Calculated properties

MACE-MPA-0 (machine-learned potential) predicts that Pt substituting for Cu in Ti2CuSn (P4/mmm) (1 in 8) has an energy of substitution of -1.50 eV. DFT-r2SCAN gives a substitutional Ge impurity at the Al site (Ge_Al) in tetragonal NiCu2Al intermetallic (No. 139) (20% Ge-doped) a density of states within about 0.4 eV of the Fermi energy of 0.408 states/eV per atom. SOGGA gives Pt5S4Se3Te3 (P3m1) (remark: doubtful: the average over energy may be far from the value at the Fermi level itself, and can even change the other way) a density of states within about 0.4 eV of the Fermi energy of 0.299 states/eV per atom. DFT-r2SCAN predicts that the (11-20) surface plane of hexagonal Co2AgAl intermetallic (No. 187) (d_slab = 4.0 Å) has an average nearest-neighbor distance of 2.467 Å, a vertical distance between the film's topmost and bottommost nuclei of 2.903 Å and a shortest interatomic contact of 2.261 Å. DFT-HSE06 gives monoclinic Bi3Cs3S3TeSe2 (No. 8) (remark: doubtful) a directionally averaged hole effective mass (harmonic mean) of 0.779 m0. LDA+SOC predicts that the (100) surface plane of tetragonal IrCuZnGa intermetallic (No. 119) (d_slab = 9.5 Å) has a density of states within about 0.2 eV of the Fermi energy of 0.363 states/eV per atom. DFT-r2SCAN predicts that rhombohedral In6Al7 intermetallic (No. 166) has a density of states within about 0.4 eV of the Fermi energy of 0.379 states/eV per atom. r2SCAN+D3(BJ) predicts that a neutral vacancy on the W sublattice (V_W) (8-fold site) in monoclinic Ta3W2Mo intermetallic (No. 6) (36 atoms per supercell, pure elements as reference) has an E_f of 4.49 eV. EAM (force field) gives cubic WPt12 intermetallic (No. 204) a Voigt–Reuss–Hill shear modulus of 49.95 GPa, an E_VRH of 139.5 GPa, a second-order elastic constant C11 of 309.9 GPa, a second-order elastic constant C12 of 182.2 GPa, a second-order elastic constant C44 of 42.37 GPa and a Poisson's ratio (Voigt–Reuss–Hill average) of 0.397. r2SCAN+rVV10 predicts that the (001) surface of CoCr2Te4 (C2/m) (11.6 Å film) has a net magnetic moment μ of 1.07 μ_B/atom. DFT-r2SCAN predicts that monoclinic CaCu4In8 intermetallic (No. 12) has a density of states within about 0.4 eV of the Fermi energy of 0.311 states/eV per atom. HSE06+D3 gives SnPtSSe3 (Cm) a mean atomic volume of 23.3 Å³ per atom. DFT-PBEsol predicts that Cl substituting for Te in Cd3ZnSe3Te (R3m) (1 in 4) has a calculated maximum gap around the Fermi energy of 0.412 eV and a calculated electronic gap between occupied and empty levels of 0.000 eV. DFT-r2SCAN gives the (100) surface of MgMnP (P4/nmm) (5.6 Å film) an average nearest-neighbor distance of 2.441 Å, a vertical distance between the film's topmost and bottommost nuclei of 3.998 Å and a shortest interatomic contact of 2.356 Å. MGGAC gives NiAs-type AlP (P63/mmc) a density of states within about 0.4 eV of the Fermi energy of 0.103 states/eV per atom. Measurements on EuAl2Ge2 (P-3m1) find a volume of 22.51 Å³/atom (293 K, diffraction). PET-OMat-S (machine-learned potential) predicts that trigonal EuAl2Ge2 (europium aluminum germanide) (No. 164) has a mean atomic volume of 22.4 Å³ per atom. DFT-r2SCAN predicts that monoclinic Ni4Sr2SiGe (No. 11) has a theoretical density of 5.667 g/cc, an average nearest-neighbor distance of 2.498 Å, a lattice parameter a of 5.672 Å, a unit-cell parameter b of 6.513 Å, a lattice constant c of 8.102 Å and a lattice parameter β (conventional cell) of 90.05 degrees. DFT-r2SCAN predicts that the (001) surface of YInO3 (Pnma) (8.2 Å film) has a VBM depth below vacuum of 6.11 eV. DFT-PBEsol gives a neutral vacancy on the Sc sublattice (V_Sc) in trigonal YScSb2 (yttrium scandium antimonide) (No. 164) (36 atoms/cell) a density of states within about 0.4 eV of the Fermi energy of 0.364 states/eV per atom. rev-vdW-DF2 predicts that a neutral vacancy on the S sublattice (V_S) (site 1 of 4) in trigonal Sn3HfS4Se4 (No. 156) (36 atoms/cell) (remark: doubtful) has a M_tot per cell of 0.247 μ_B and a maximum local spin moment of 0.045 μ_B. DFT-PBEsol gives the (10-10) surface plane of hexagonal KCoCl3 (potassium cobalt chloride) (No. 194) (d_slab = 11.8 Å) a work function φ of 4.66 eV. DFT-PBEsol gives tetragonal LaAuAlGa5 intermetallic (No. 99) an E_form of -0.42 eV atom⁻¹. optPBE-vdW predicts that S substituting for Te in Pt2AuTe3 (P-3m1) (1 in 18) has a density of states within about 0.4 eV of the Fermi energy of 0.402 states/eV per atom. HISS gives monoclinic V5Se3S (No. 8) a density of states within about 0.4 eV of the Fermi energy of 0.410 states/eV per atom. DFT-r2SCAN gives a neutral vacancy on the Zr sublattice (V_Zr) (13-fold site) in tetragonal Zr4RuPd intermetallic (No. 123) (24 atoms/cell) a density of states within about 0.4 eV of the Fermi energy of 0.956 states/eV per atom. DFT-HSE06 predicts that As substituting for P in a sheet of AgP2F12 (1 in 6) has a work function φ of 10.32 eV. DFT-HSE06 predicts that the (10-11) surface plane of hexagonal PdAg3 intermetallic (No. 194) (d_slab = 10.1 Å) (remark: doubtful: it includes the strain energy of another functional's geometry) has a surface formation energy of 1.01 J m⁻². DFT-PBEsol predicts that Hf2Ni2Au (P4/mbm) has an E_form of -0.62 eV atom⁻¹. vdW-DF3-opt1 predicts that the (11-20) surface plane of hexagonal NbMoRuC (niobium molybdenum ruthenium carbide) (No. 187) (d_slab = 7.5 Å) has a density of states within about 0.2 eV of the Fermi energy of 0.742 states/eV per atom. DFT-HSE06 gives a substitutional Zn impurity at the Pt site (Zn_Pt) in cubic Ti6PtSn intermetallic (No. 200) (1 in every 4 substituted) a density of states within about 0.4 eV of the Fermi energy of 0.656 states/eV per atom. DFT-PBEsol gives a (101) film of Pt4Ag intermetallic (~10 Å slab cut parallel to the {531} planes of the cubic parent structure) a density of states within about 0.2 eV of the Fermi energy of 1.550 states/eV per atom. DFT-r2SCAN gives the (100) surface of FePt2Ga (I4/mmm) (7.8 Å film) a work function φ of 4.74 eV.